Crystal & Space group & Case & Theory & Remark & Result & experiment \\
\hline
HfZrAg & I4mm & - & optB88-vdW & - & N(E) within ~0.2 eV of EF 0.533 states/eV per atom; Fermi-surface average of vF 4.352 10⁵ m/s & - \\
Hg2Cd4S3Se3 & P3m1 & - & hybrid DFT (HSE06) & - & calculated band gap Eg 0.96 eV & - \\
Rb2TiCl2I4 & C2/m & - & PET-OMat-S (machine-learned potential) & - & formation energy from the elements -1.45 eV/atom & - \\
orthorhombic In2Ga4AlP7 & Imm2 & uniaxial [100] strain of +2%, laterally clamped & hybrid DFT (HSE06) & - & calculated direct band gap 1.911 eV & - \\
V2MoRu & P4/mmm & - & DFT (r2SCAN) & - & density ρ 8.979 g/cm^3; average nearest-neighbor distance 2.618 angstrom; unit-cell parameter a 4.280 angstrom; lattice constant c 3.018 angstrom; ⟨d⟩ from the V site to its 8 NNs 2.618 angstrom & - \\
laitakarite (Bi4Se3) & R-3m & - & HISS & - & calculated band gap Eg 0.00 eV & - \\
trigonal Hg2Cd4SeTe5 & P3m1 & - & revPBE0 & - & calculated direct band gap 1.379 eV & - \\
hexagonal Ag5Pd & P-62m & lattice fixed to that of Ag5In & hybrid DFT (HSE06) & - & calculated band gap Eg 0.00 eV & - \\
tetragonal OsIn3 & P4_2/mnm & - & DFT (r2SCAN) & without LO-TO splitting & highest phonon wavenumber at q = 0 (without LO–TO splitting) 232 cm⁻¹ & - \\
cubic Ti3GaN4 & Pm-3m & - & hybrid DFT (HSE06) & - & calculated band gap Eg 0.00 eV & - \\
SrN3F & P21/m & - & hybrid DFT (HSE06) & - & calculated direct band gap 5.975 eV & - \\
cubic Cs2KAuF6 & Fm-3m & - & SCAN & doubtful: a missing or small moment may come from starting with too little spin, or none & N(E) within ~0.2 eV of EF 1.052 states/eV per atom & - \\
tetragonal Co2PtNi & I4/mmm & biaxial ε∥ = -2%, (100) plane & EAM (force field) & - & lowest Γ-point phonon frequency excluding acoustic modes (imaginary reported as negative) 152.9 cm⁻¹ & - \\
Pb2SeTe & R-3m & +1.5% biaxial strain in the (0001) plane & DFT-PBEsol & - & strain energy 2.831 meV atom⁻¹; ⟨σ∥⟩ (tension positive) 0.969 GPa & - \\
tetragonal LaCuAl2Ga & I4mm & biaxial ε∥ = -1.5%, (001) plane & hybrid DFT (HSE06) & without LO-TO splitting & highest phonon wavenumber at q = 0 (without LO–TO splitting) 285 cm⁻¹ & - \\
half-Heusler TiPtGe & F-43m & biaxial ε∥ = -1.5%, (110) plane & TPSS & - & strain energy 7.220 meV atom⁻¹; ⟨σ∥⟩ (tension positive) -4.235 GPa & - \\
tetragonal ordered Ge0.5Si0.5O2 & I4_1md & +2% [110] uniaxial strain & DFT (r2SCAN) & - & lowest Γ-point phonon frequency excluding acoustic modes (imaginary reported as negative) 205.5 cm⁻¹; Tr(κL)/3 at room temperature 29.30 W/m·K; κph(300 K) perpendicular to the c axis 25.48 W/m·K; lattice thermal conductivity in the c direction at room temperature 36.94 W/m·K; orientation-averaged phonon thermal conductivity at room temperature for isotopically pure material 30.19 W/m·K & - \\
orthorhombic SrSi & Pnma & - & DFT-PBEsol & - & electron-phonon coupling constant λ 0.161; electronic mean free path at room temperature 11.80 nm & - \\
tetragonal SrRhGa & P4/nmm & - & PBEsol+DMFT & - & calculated band gap Eg 0.00 eV & - \\
HfTiMoCo & P4mm & - & optB88-vdW & - & net magnetic moment μ 0.04 μB/atom & - \\
tetragonal TiSiC2 & P-4m2 & - & MACE-MPA-0 (machine-learned potential) & - & mean atomic volume 11.8 Å3/atom & - \\
monoclinic SrSnP2O8 & C2/m & - & GW (G0W0@r2SCAN) & - & calculated band gap Eg 6.90 eV & SrSnP2O8 (phase not stated): optical gap = 3.76 eV (UV absorption edge, UV-Vis absorption) \\
tetragonal TiNbMoSi5 & P4/mmm & - & PET-OMat-S (machine-learned potential) & doubtful: it relaxed to a cell whose proportions differ from the given one's by over 8% & lowest Γ-point phonon frequency excluding acoustic modes (imaginary reported as negative) -69.64 cm⁻¹ & - \\
orthorhombic ordered Al2Hf0.5Ti0.5O5 & Amm2 & - & DFT-PBEsol & without LO-TO splitting & highest phonon wavenumber at q = 0 (without LO–TO splitting) 856 cm⁻¹ & - \\
rhombohedral Cu2ZrCl6 & R-3 & - & DFT (LDA) & - & bulk modulus B 32 GPa & - \\
monoclinic LaYTa2O8 & P2 & - & DFT (r2SCAN) & - & formation energy from the elements -3.53 eV/atom & - \\
hexagonal Ca3Zn & P-6m2 & - & BEEF-vdW & - & lowest Γ-point phonon frequency excluding acoustic modes (imaginary reported as negative) 57.10 cm⁻¹ & - \\
tetragonal EuY2O4I & P4/mmm & lattice fixed to that of EuSb2O4I & MACE-MPA-0 (machine-learned potential) & without LO-TO splitting & highest phonon wavenumber at q = 0 (without LO–TO splitting) 517 cm⁻¹ & - \\
orthorhombic Ca2SiO4 & Fddd & - & hybrid DFT (HSE06) & - & bulk modulus B 105 GPa & Ca2SiO4 (P21/c): bulk modulus = 103 GPa (powder) \\
rhombohedral Ca2AsI & R3m & - & r2SCAN0 & - & calculated direct band gap 3.587 eV & - \\
rhombohedral SrMgNBr & R-3m & - & DFT (r2SCAN) & - & hole effective mass (harmonic mean over directions) 0.989 m_0 & - \\
orthorhombic MgLuAlO4 & Imma & - & r2SCAN+D3(BJ) & - & calculated direct band gap 3.794 eV & - \\